VPt<sub>2</sub>S<sub>2</sub>Se<sub>4</sub> in P-3m1, trigonal, AFM, alternating (10-10) planes
functional: r²SCAN+D3(BJ)
volume: 20 Å³ per atom

KrF3 in P21/c
functional: r²SCAN+D3(BJ)
calculated band gap: 3.0 eV

ordered Ga<sub>2</sub>BiAs<sub>0.75</sub>Sb<sub>0.25</sub> in P3m1, trigonal
functional: HSE06 hybrid DFT
calculated band gap: 0.0 eV

IrIn<sub>2</sub>BiO<sub>8</sub> in Cmmm, orthorhombic, -0.8% (001) biaxial strain
functional: HSE06 hybrid DFT
largest spin moment on one atom: 1.216 μB

RbSc<sub>2</sub>TlSe<sub>4</sub> in P-6m2, hexagonal
functional: DFT-LDA
hole mass (harmonic mean over directions): 0.474 m_e

NbSi<sub>2</sub>O<sub>6</sub> in P-31m, trigonal
functional: PET-MAD-S 1.6 (machine-learned potential)
volume: 9 Å³ per atom

C<sub>18</sub>H<sub>10</sub>Cl<sub>2</sub>N<sub>2</sub>O<sub>4</sub> in P2<sub>1</sub>/c, monoclinic, P = 6 GPa
functional: optPBE-vdW
volume: 9 Å³ per atom
experiment: C18H10Cl2N2O4 (P21/c) at ambient pressure: volume = 10.73 Å³/atom (305 K, diffraction)

Cd<sub>2</sub>SnSSe<sub>2</sub> in P-3m1, trigonal
functional: r²SCAN+rVV10
volume: 23 Å³ per atom

Pd<sub>7</sub>Cd in Fm-3m, cubic, +2.4% (110) biaxial strain
functional: HISS
volume: 16 Å³ per atom

ordered In<sub>0.8</sub>Ga<sub>0.2</sub>As in I-4, tetragonal, in the In<sub>4</sub>GaP<sub>5</sub> lattice
functional: r2SCAN meta-GGA
bulk modulus: 95 GPa

Cs<sub>4</sub>Ag<sub>2</sub>PBi in Amm2, orthorhombic
functional: r2SCAN meta-GGA
onset of strong absorption (10 per μm): 1.961 eV
reflectance at 589 nm: 32.95 %
refractive index at 589 nm: 3.534
extinction coefficient at 589 nm: 0.726
refractive index at 193 nm: 1.081
extinction coefficient at 193 nm: 1.046

NbWCo<sub>9</sub>Cu in R3m, rhombohedral
functional: r2SCAN meta-GGA
transverse speed of sound in a polycrystal: 2.993 km/s
elastic Debye temperature: 441.9 K

NbVB<sub>2</sub> in P-1, triclinic
functional: DFT (PBEsol)
density of states within about 0.4 eV of the Fermi level: 0.303 states/eV per atom
energy relative to the Amm2 order: 15.57 meV/atom

MgVO<sub>3</sub> in Cmcm, orthorhombic
functional: DFT-LDA
remark: doubtful: it includes the strain energy of another functional's geometry
energy of formation: -2.8 eV per atom

Rb<sub>2</sub>AgBiBr<sub>6</sub> in Fm-3m, cubic, uniaxial strain ε = -2% along [111]
functional: r2SCAN meta-GGA
volume: 36 Å³ per atom

VCoSi in R-3m, rhombohedral
functional: SevenNet-l3i5 (machine-learned potential)
volume: 14 Å³ per atom
experiment: VCoSi (Pnma): volume = 12.23 Å³/atom (293 K, diffraction)